Computed values

Compound; Space group; System; experimental value; Method; Remark; Result
HfTiSi2O8; I-4m2; on the lattice of HfZrSi2O8; -; DFT (PBE); -; computed band gap 2.25 eV
nickel platinum sulfide (NiPtS2); P-3m1, #164; constrained to the PdPtS2 lattice; -; DFT (PBEsol); -; "mean distance to the nearest neighbour 2.511 Å; mean distance from the Ni site to its 8 nearest neighbours 2.581 Å"
intermetallic Ti5Nb; Pmmm, #47; -; -; optB88-vdW; doubtful: it relaxed to a cell whose proportions differ from the given one's by over 8%; formation energy 0.08 eV/atom
Cr1 Na1 P2 S7; C2, #5; -; -; rSCAN; doubtful; hole mass (harmonic mean over directions) 3.755 m_e
CsKHfF6; P3m1; +2.4% biaxial strain in the (0001) plane; -; DFT (PBEsol); -; "lattice constant a 6.315 Å; lattice constant c 4.759 Å; density 4.692 g/cm³; mean distance to the nearest neighbour 2.196 Å; shortest distance from Cs to its first shell of neighbours 3.032 Å; longest distance from Cs to its first shell of neighbours 3.173 Å"
ordered Ge0.75Si0.25; P-4m2, #115; +0.75% [100] uniaxial strain; -; DFT (PBE); -; lowest optical phonon at the zone centre (negative if imaginary) 86.25 cm⁻¹
ordered In0.5Ga0.5N; P3m1, #156; +3% strain along the [11-20] axis, no transverse cell relaxation; -; MACE-MPA-0 (machine-learned potential); -; "energy relative to the unstrained cell 7.414 meV/atom; uniaxial stress, positive in tension 5.664 GPa"
CoAl2O4 spinel; -; -; CoAl2O4 (Fd-3m): band gap 3.9 eV (powder, nanostructure, diffuse reflectance); hybrid DFT (HSE06); -; computed band gap 5.07 eV
intermetallic Hf4MnPb2; I4/mcm, #140; -; -; DFT (PBE); -; formation energy -0.14 eV/atom
scandium zinc aluminum carbide (ScZnAlC2); P-4m2, #115; -; -; MACE-MPA-0 (machine-learned potential); -; "elastic constant C11 167.7 GPa; elastic constant C12 170.0 GPa; elastic constant C13 67.71 GPa; elastic constant C33 177.8 GPa; elastic constant C44 -27.05 GPa"
BaSi; Cmcm; at 1 GPa; -; DFT (r2SCAN); doubtful; mean Fermi velocity 3.276 10⁵ m/s
bismuth telluride (Bi2Te3); R-3m, #166; -; smallest direct gap 0.18 eV; PBE0@PBE; -; computed smallest direct gap 0.978 eV
iridium vanadium ruthenium oxide (IrV2RuO6); R3, #146; -; -; DFT (PBEsol); -; magnetic moment 0.30 μB/atom
copper tungsten sulfide (Cu2WS4); -; two-dimensional (2D) nanosheet, uniaxially strained in-plane by +1%, normal to a shortest lattice vector; -; PW91+U; -; electron effective mass 1.24 m_e
Ni2PAs; Amm2; +4.5% uniaxial strain along [010], other dimensions held; -; DFT (PBEsol); -; "mean distance to the nearest neighbour 2.344 Å; shortest distance from P to its first shell of neighbours 2.282 Å; longest distance from P to its first shell of neighbours 2.422 Å"
Ta2Se5; Cmmm; -; -; DFT (r2SCAN); -; density of states within about 0.2 eV of the Fermi level 0.570 states/eV per atom